Calculated properties

formula & symmetry & case & theory & remark & result & observed \\
\hline
C22H12N2O2S & P-1 & - & PBEsol+D3(BJ) & - & theoretical E$_g$^dir 0.949 eV & - \\
orthoenstatite-type GeMgO$_3$ & - & - & DFT-PBEsol & without LO-TO splitting & top zone-centre optical mode 891 cm⁻¹ & highest zone-centre phonon 903 cm⁻¹ (powder, micro-Raman spectroscopy) \\
Co$_5$CuNi$_2$ & Cmmm, No. 65 & - & DFT-PBEsol & without LO-TO splitting & top zone-centre optical mode 305 cm⁻¹ & - \\
Co6In5Al & Cmmm & - & DFT-PBEsol & - & cell volume per atom 14.0 Å³ per atom & - \\
CrCu$_3$ & I4/mmm, No. 139 & - & DFT (r2SCAN) & - & cell volume per atom 12.4 Å³ per atom & - \\
Pd2AgGe & P4/mmm & - & PBEsol+SOC & - & density of states N(E) averaged over approximately E$_F$ ± 0.2 eV 0.574 states/eV per atom; mean magnitude of the group velocity on the Fermi surface 4.866 10⁵ m/s & - \\
WV3O8 & P2/m & +2.4% shear strain between [010] and [001] & SCAN & - & density of states N(E) averaged over approximately E$_F$ ± 0.4 eV 0.355 states/eV per atom; spin polarisation of the electronic states near the Fermi level 88.65 %; largest atomic spin magnetic moment 1.403 μB & - \\
Cu$_2$GeSb$_2$Sr & P$\bar{3}$m1, No. 164 & +2% isotropic strain within the (0001) plane & r²SCAN+SOC & - & density of states N(E) averaged over approximately E$_F$ ± 0.2 eV 0.122 states/eV per atom; E(ε) − E(0) 6.103 meV per atom; mean in-plane stress σ$_∥$ (positive = tensile) 2.104 GPa & - \\